First-principles data

Task: estimate the PBE result for a (11-20) slab of Pb4S2SeTe in #160 (4.4 Å slab).
Answer: electron affinity (EA) 3.2 eV

Task: estimate the LDA result for a (11-20) film of Ga2NAs (about 7 Å thick (on the ordered crystal's own axes), with Sb for the outermost As).
Answer: electron affinity (EA) 4.4 eV

Task: estimate the WC result for a (11-20) slab of Cd2SSe in #160 (8.6 Å slab).
Answer: electron affinity (EA) 4.5 eV

Task: estimate the r2SCAN result for a (100) slab of Si3C2Ge in #44 (8.0 Å slab).
Answer: electron affinity (EA) 5.0 eV

Q: What does r2SCAN give for a (11-20) slab of Pb2SnSe3 in #164 (8.6 Å slab)?
A: The electron affinity (EA) is 3.5 eV.

Task: estimate the PBEsol result for a (11-20) slab of GaAlPSb in #160 (4.1 Å slab).
Answer: electron affinity (EA) 3.7 eV

Q: What does PBE+D3 give for a (001) slab of tin disulfide in #227 (5.2 Å slab)?
A: The electron affinity (EA) is 4.5 eV.
Measurements on SnS2 (2H polytype, hexagonal layered, P-3m1) find an electron affinity of 4.16 eV (single crystal, (001) face, 300 K, IPES and XPS secondary electron cut-off).

Q: What does PBE give for a (110) slab of B2 potassium iodide (12.3 Å slab)?
A: The electron affinity (EA) is 2.0 eV.
When KI (Fm-3m) is measured, the electron affinity is 1.2 eV.

Q: What does PBE give for the (001) surface of stishovite (SiO2) in P42/mnm (5.4 Å film)?
A: The electron affinity (EA) is 3.7 eV.
Experiment gives SiO2 (amorphous) an electron affinity of 0.9 eV (298 K).

Task: estimate the LAK result for the (110) surface of AlN in F-43m (6.2 Å film).
Answer: electron affinity (EA) 2.9 eV
When AlN (phase not stated) is measured, the electron affinity is 1.9 eV (clean surface, approximate).

Task: estimate the PW91 result for a (100) slab of In3P2Sb in #119 (4.3 Å slab).
Answer: electron affinity (EA) 3.7 eV

Task: estimate the SCAN result for a sheet of 3R-WS2 in R3m (1 layer).
Answer: electron affinity (EA) 4.0 eV